HSE predicts that the (101) surface of Ba3Y2O6 in I4/mmm (8.5 Å film) has a computed smallest direct gap of 3.902 eV.
HSE03 predicts that ordered Cd0.2Zn0.8O in I-4, No. 82 has a computed smallest direct gap of 1.761 eV and a hole mass (harmonic mean over directions) of 0.573 m_e.
HSE gives Mg2Zn2Se3Te(010) surface in Cm, No. 8 (6.3-Å-thick slab) a computed smallest direct gap of 3.138 eV.
HSE predicts that AuSnInSe3(110) surface in Cmcm, No. 63 (11.5-Å-thick slab) has a computed smallest direct gap of 1.167 eV.
HISS predicts that the (001) surface of LaSbO4 in C2/c (8.2 Å film) has a computed smallest direct gap of 4.652 eV.
HSE predicts that Pb3S2Se(100) surface in P21/m, No. 11 (14.6-Å-thick slab) has a computed smallest direct gap of 1.225 eV.
OFR2 predicts that TeO2 in Fdd2 has a computed smallest direct gap of 3.949 eV. Experimentally, TeO2 (alpha-TeO2 (paratellurite), P41212) has a smallest direct gap of 3.79 eV (powder, diffuse reflectance spectroscopy).
LDA gives the (010) surface of CaMg5Se6 in C2/m (11.7 Å film) a computed smallest direct gap of 0.895 eV.
GGA-PBEsol predicts that CsTl2NbTe4(100) surface in I-42m, No. 121 (16.4-Å-thick slab) has a computed smallest direct gap of 1.254 eV.
HISS+SOC gives MgSe2(010) surface in C2/m, No. 12 (8.9-Å-thick slab) a computed smallest direct gap of 1.159 eV.
r²SCAN gives the (10-11) surface of Ba2SeH2 in P-3m1 (6.9 Å film) a computed smallest direct gap of 2.703 eV.
GGA-PBEsol predicts that the (110) surface of rock-salt SnSe in Fm-3m (12.6 Å film) has a computed smallest direct gap of 0.377 eV. When bulk SnSe (orthorhombic layered Pmcn, Pnma) is measured, the smallest direct gap is 1.05 eV (300 K, polarised white-light reflection/transmission).
HSE predicts that MgCd3HgTe5(010) surface in Cm, No. 8 (9.2-Å-thick slab) has a computed smallest direct gap of 2.156 eV.
sX-LDA predicts that Ca3SeC3(11-20) surface in P-6m2, No. 187 (6.1-Å-thick slab) has a computed smallest direct gap of 0.319 eV.
HSE gives Cd2SiO4 (cadmium orthosilicate) in Fddd, No. 70 a computed smallest direct gap of 3.323 eV.
HSE predicts that the (11-20) surface of Zn5SSe3Te in R3m (6.0 Å film) has a computed smallest direct gap of 2.858 eV.
HSE predicts that the (11-20) surface of MgAuP in P3m1 (4.1 Å film) has a computed smallest direct gap of 1.676 eV.
HSE gives a (010)-oriented slab of FrLi2As (thickness: approx. 14 Å, indexing: ordered cell, substitution: Na for outermost Li) a computed smallest direct gap of 0.626 eV.
GGA-PBEsol predicts that cubic dimagnesium germanide(111) surface (11.0-Å-thick slab) has a computed smallest direct gap of 0.789 eV. Experiment gives bulk Mg2Ge (Fm-3m) a smallest direct gap of 1.64 eV.
HSE gives KGeH3 (germylpotassium) in P21/m, No. 11 a computed smallest direct gap of 3.230 eV and a hole mass (harmonic mean over directions) of 1.034 m_e.
WC predicts that Be2Zn3SSe4(010) surface in Cm, No. 8 (3.8-Å-thick slab) has a computed smallest direct gap of 3.292 eV.
OFR2 gives Cs2PbCl6 in P-3m1 a computed smallest direct gap of 1.666 eV.
HSE gives a (10-10)-oriented slab of AlSiO3 (thickness: approx. 8 Å, indexing: ordered cell, substitution: S for outermost O) a computed smallest direct gap of 4.435 eV.
HSE12 predicts that ordered In0.5Ga0.5N(100) surface in Pmc21, No. 26 (8.3-Å-thick slab) has a computed smallest direct gap of 2.050 eV. In the lab, In0.5Ga0.5N (alloy, wurtzite, P63mc) shows a band gap of 1.75 eV (film, 295 K, optical absorption).